Computed values

formula & space group & case & functional & remark & result & expt. \\
\hline
Pb$_{2}$V$_{2}$O$_{5}$(SeO$_{3}$)$_{2}$ & P-1 & - & BLYP & - & cell parameter a 7.115 Å; b 7.414 Å; lattice parameter c 10.399 Å; α 98.22 degrees; β angle 92.89 degrees; angle between the a and b axes 95.49 degrees & - \\
2H-SnS2 & P-3m1 & - & GGA-PBE & the highest polar mode's & ω$_{TO}$(Γ) 335 1/cm & - \\
B2 TmCd & - & - & revTPSS & - & bulk modulus 69 GPa & - \\
LiOH & P4/nmm & - & B3LYP & - & calculated smallest direct band-gap energy E$_{g}$,dir 5.98 eV & - \\
BaY$_{2}$ZnO$_{5}$ & Pnma & - & HSEsol & - & ε$_{∞}$ 4.02 & - \\
KV4O10 & Cmcm & - & MS2 & - & volume per atom 13.3 Å³ per atom & volume = 13.26 Å³/atom (diffraction) \\
danburite (CaSi$_{2}$B$_{2}$O$_{8}$) & - & - & r²SCANh & - & formation energy from the elements -3.02 eV atom⁻¹ & - \\
chromium tetraphosphide (CrP$_{4}$) & C2/c & - & r²SCANh & - & calculated band gap 0.00 eV & - \\
Nb$_{2}$CAs MAX phase & - & - & LDA & - & bulk modulus 233 GPa & bulk modulus = 224 GPa (MAX phase) \\
tetragonal scheelite bismuth vanadium tetraoxide & I4$_{1}$/a & - & BEEF-vdW & - & volume per atom 13.3 Å³ per atom & BiVO4 (Pbcn): volume = 13.51 Å³/atom (diffraction) \\
Cu3PS4 & Pmn21 & - & r²SCAN-L & - & formation energy from the elements -0.33 eV atom⁻¹ & - \\
zirconium(III) iodide (ZrI$_{3}$) & Pmmn & - & PBE0 & - & calculated smallest direct band-gap energy E$_{g}$,dir 1.87 eV & - \\
fluorite europous fluoride & - & - & r²SCAN+rVV10 & - & volume per atom 16.1 Å³ per atom & volume = 16.23 Å³/atom (diffraction) \\
auric chloride (AuCl$_{3}$) & P2$_{1}$/c & - & GGA-PBE & it relaxed far from the starting structure & cell parameter a 7.075 Å; b 11.911 Å; lattice parameter c 7.316 Å; β angle 117.01 degrees & a = 6.57, b = 11.04, c = 6.44 Å (X-ray cell quoted from Acta Cryst. 11, on the paper's own axes) \\
HoIr & Pm-3m & - & vdW-DF3-opt2 & 4f moments left out & net magnetization 0.00 μ_B/atom & - \\
thenardite (Na2SO4) & Fddd & - & BLYP & - & ε$_{∞}$ 2.22 & - \\
Ba$_{2}$BiFeS$_{5}$ & Pnma & - & r²SCANh & - & Debye temperature (Θ$_{D}$) 224 K & - \\
ilmenite (iron titanium trioxide) & - & at the r2SCAN+U geometry & mBJ & - & calculated band gap 1.63 eV & - \\
α-germanium(II) selenide & Pnma & - & PBE+D3 & D3 may have made this false & volume per atom 23.5 Å³ per atom & volume = 22.91 Å³/atom (diffraction) \\
barium nickel tungstate (Ba$_{2}$NiWO$_{6}$) & Fm-3m & - & revTPSS & - & v$_{L}$ 5.61 km s⁻¹; transverse speed of sound 3.11 km s⁻¹; Debye temperature (Θ$_{D}$) 437 K & - \\
calcite-type vanadium(III) borate & - & - & GGA-PBE & - & spin moment per V atom 1.59 μB & - \\
Heusler Ni$_{2}$HfAl & - & - & GGA-PBE & - & formation energy from the elements -0.62 eV atom⁻¹ & formation enthalpy = -232.8 kJ/mol (high-temperature direct synthesis calorimetry) \\
triiron silicide (Fe$_{3}$Si) & Fm-3m & - & revPBE+D3 & - & bulk modulus 225 GPa & - \\
alpha-aluminum(III) oxide & R-3c & - & r²SCAN & - & v$_{L}$ 11.0 km s⁻¹; transverse speed of sound 6.48 km s⁻¹; Debye temperature (Θ$_{D}$) 1046 K & longitudinal speed of sound = 10.84 km/s (corundum), transverse speed of sound = 6.37 km/s (at room temperature, by ultrasonic interferometry, on a polycrystal), Debye temperature = 1040 K (corundum, approximate value) \\